We ran revPBE+D3 on C15 HfV2 (space group Fd-3m) and found that its longitudinal sound velocity is 4.07 km/s, its shear sound velocity is 0.836 km/s and its Debye temperature T_D is 114 K. Experimentally, it has a Debye temperature of 187 K (Laves phase, calorimetric).
When CaPtO₃ (space group Cmcm) is calculated with r2SCAN+D4, the lattice constant a is 3.135 Å, the b-axis lattice constant is 9.854 Å and the unit cell dimension c is 7.335 Å. Experiment gives it a = 3.126, b = 9.92, c = 7.351 Å (on the paper's own axes).
When calcite calcium carbonate (space group R3̄c) is calculated with B3LYP, the polycrystalline shear modulus G is 34.3 GPa, the Young's modulus of a randomly oriented polycrystal is 89.6 GPa, the aggregate Poisson's ratio is 0.306, the elastic stiffness c11 is 153 GPa, the elastic stiffness c12 is 58.4 GPa and the elastic stiffness c13 is 53.2 GPa. Experiment gives it a shear modulus of 32 GPa (calcite, isotropic polycrystal average), a Young's modulus of 84.3 GPa (calcite), a Poisson's ratio of 0.317 (calcite, 298 K, Hill average of single-crystal stiffnesses, ultrasonic pulse), a C11 of 137.4 GPa (calcite, single crystal, 298 K), a C12 of 55.41 GPa (calcite, single crystal, 298 K) and a C13 of 54.64 GPa (calcite, single crystal, 300 K).
When EuIrGe3 (space group I4mm) is calculated with HSE06+D3, the elastic stiffness c33 is 193 GPa, the elastic stiffness c44 is 48.4 GPa and the elastic stiffness c66 is 51.5 GPa.
When sodium lutetium sulfide (space group R3̄m) is calculated with hybrid DFT (HSE06), the computed energy gap is 3.30 eV.
We ran BEEF-vdW on cesium bismuth telluride (space group C2/m) and found that its lattice constant a is 53.424 Å, its b-axis lattice constant is 4.500 Å, its unit cell dimension c is 14.910 Å and its β is 100.75 deg. In experiments on it, a = 51.92, b = 4.402, c = 14.512 Å (single crystal, 293 K, single-crystal X-ray diffraction, on the paper's own axes).
When zirconium trichloride (space group P6₃/mcm) is calculated with HSEsol, the computed energy gap is 1.06 eV.
When defect chalcopyrite zinc gallium selenide (space group I4̄) is calculated with r2SCANh, the computed min. direct gap is 2.63 eV. In experiments on ZnGa2Se4 (I-4), the band gap is 2.2 eV (defect chalcopyrite, 298 K, approximate).
When defect stannite HgIn₂Te₄ is calculated with HSEsol, the computed min. direct gap is 1.17 eV. Experimentally, HgIn2Te4 (I-42m) has a band gap of 0.9 eV (defect stannite, single crystal, 300 K, direct, E perpendicular to c, electroreflectance).
We ran optB88-vdW on rock-salt sodium fluoride (space group Fm3̄m) (remark: without LO-TO splitting) and found that its highest Γ-point phonon frequency is 254 cm-1. Measurements on it find a highest zone-centre phonon of 250.5 cm⁻¹.
When Ba₃Tb₂P₄S₁₆ (space group Pbcn) is calculated with PBE+D3, the heat of formation is -1.25 eV per atom.
We ran vdW-DF3-opt2 on antifluorite lithium telluride (space group Fm3̄m) and found that its heat of formation is -1.06 eV per atom. As measured, it has a formation enthalpy of -85 kcal/mol, or -1.23 eV/atom (298 K).